Calculated properties

| Crystal | Symmetry | System | Functional | Remark | Result | observed |
|---|---|---|---|---|---|---|
| Ta$_5$Ni | Cmmm | - | PET-OMat-S (machine-learned potential) | - | lowest optical phonon frequency at Γ (imaginary shown as negative) 91.55 cm^-1 | - |
| L12 PtNi3 | Pm-3m | +1% biaxial strain in the (111) plane | DFT-LDA | - | calculated energy band gap 0.00 eV | - |
| SnGe$_4$S$_3$Te$_2$ | R3m | +0.8% biaxial strain parallel to (0001) | GGA-PBEsol | doubtful: the gap is so narrow that the bands may be inverted | hole effective mass m$_h$* harmonically averaged over directions 0.189 mₑ | - |
| NbNiGe | P4/nmm | - | MACE-MPA-0 (machine-learned potential) | - | E$_{form}$ -0.48 eV atom⁻¹ | - |
| CdZnTe$_2$ | P$\bar{4}$m2 | +2% [110] uniaxial strain | HSE06+BSE | - | median ħω of optical transitions 3.952 eV | - |
| CsSrBi | P4/nmm | P = 3 GPa | GGA-PBEsol | - | average volume per atom 41.7 Å³ per atom | - |
| tetragonal YNbO$_4$ | I4$_1$/a | +2% biaxial strain parallel to (001), zero out-of-plane strain | r2SCAN meta-GGA | - | calculated smallest direct gap 4.407 eV | unstrained YNbO4 (C2/c): optical gap 4.3 eV (luminescence excitation spectrum) |
| Sr$_2$ZrSnO$_6$ | Pmm2 | - | GGA-PBEsol | - | calculated energy band gap 3.66 eV | - |
| VAu$_2$ | Cmcm | uniaxially strained by -4.5% along [100], zero transverse strain | BEEF-vdW | - | magnetization M 0.00 μB per atom | - |
| SnPt2S2Se4 | P3m1 | -2.4% uniaxial strain along [1-100] | r2SCAN+D3(BJ) | - | elastic strain energy 4.882 meV/atom; uniaxial stress (tension positive) -2.970 GPa | - |
| InCoF6 | R-3 | - | RPA@r2SCAN | - | E$_{form}$ -2.34 eV atom⁻¹ | - |
| Ag$_4$Ga$_4$Se$_7$Te | P3m1 | at the lattice parameters of In$_4$Ga$_4$Se$_7$Te | TASK | - | density of states N(E) averaged over approximately E$_F$ ± 0.4 eV 0.637 states/eV per atom | - |
| A-type Y$_2$O$_3$ | - | - | DFT-LDA | - | calculated smallest direct gap 4.454 eV | Y2O3 (bixbyite, Ia-3): band gap 5.5 eV |
| MnCr$_2$SiSe$_6$ | R3 | -2% biaxial strain parallel to (0001) | GGA-PBEsol | - | density of states N(E) averaged over approximately E$_F$ ± 0.2 eV 0.469 states/eV per atom; spin polarisation of the electronic states near the Fermi level 32.25 %; largest local magnetic moment (spin contribution) 3.388 μB; elastic strain energy 6.335 meV/atom; ⟨σ$_∥$⟩ (tension positive) -2.655 GPa | - |
| Co$_2$NiSn | P4/mmm | - | GAM | - | density of states N(E) averaged over approximately E$_F$ ± 0.2 eV 1.692 states/eV per atom; average Fermi velocity 1.829 10⁵ m/s; spin polarisation of the electronic states near the Fermi level -70.92 %; Hill-averaged shear modulus G$_H$ 52.71 GPa; modulus of elasticity (Hill average) 139.9 GPa; C$_{11}$ 172.5 GPa | - |
| CuInTe$_2$ | Pmn2$_1$ | +1.5% biaxial strain parallel to (001) | HSE06 hybrid DFT | - | average volume per atom 31.0 Å³ per atom | unstrained CuInTe2 (I-42d): volume 29.33 Å³/atom (diffraction) |